First-principles data

formula	space group	system	lab value	method	remark	top zone-centre optical mode [cm⁻¹]
gallium niobate	Cmmm, no. 65	-	-	GGA-PBEsol	without LO-TO splitting	797
ordered Ge₀.₇₅Si₀.₂₅	P4̄m2, no. 115	[100] axis strained uniaxially by -0.75%	-	Tersoff (force field)	without LO-TO splitting	435
InAl₂BP₄	P3m1, no. 156	[0001] axis strained uniaxially by +1.5%	-	optB88-vdW	without LO-TO splitting	658
ordered SrZr₀.₅Ti₀.₅O₃	I4/m, no. 87	[001] axis strained uniaxially by +0.5%	-	GGA-PBEsol	without LO-TO splitting	803
Zn₄AlVO₈	P2/m, no. 10	-	-	MACE-MPA-0 (machine-learned potential)	without LO-TO splitting	697
In₃GaN₃As	Amm2, no. 38	-	-	GFN1-xTB (tight binding)	without LO-TO splitting	448
HfNbC₂	P4/mmm, no. 123	+4.5% equibiaxial strain in (001), other strain components zero	-	PET-OMat-S (machine-learned potential)	without LO-TO splitting	578
rock-salt LaAs	Fm-3m	-	-	r²SCAN	without LO-TO splitting	121
rock-salt yttrium monotelluride	Fm3̄m, no. 225	-	-	PET-MAD-S 1.6 (machine-learned potential)	without LO-TO splitting	169
ThNi₂H₂	P6/mmm, no. 191	-	-	r²SCAN	without LO-TO splitting	1028
cubic tantalum carbide	-	-	-	r²SCAN	without LO-TO splitting	525
SnPbSi₆	P4̄2m, no. 111	-	-	LDA	without LO-TO splitting	455
Zr3W3Al2C4	P-3m1	-	-	GGA-PBE	without LO-TO splitting	642
rock-salt silver chloride	-	-	highest zone-centre phonon 105 cm⁻¹ (290 K, far-infrared reflection)	PBE+D3	without LO-TO splitting	104
MoGeNi	I4mm, no. 107	-	-	MACE-MPA-0 (machine-learned potential)	without LO-TO splitting	178
KNa₂AgO₂	I4mm, no. 107	-	-	GGA-PBEsol	without LO-TO splitting	535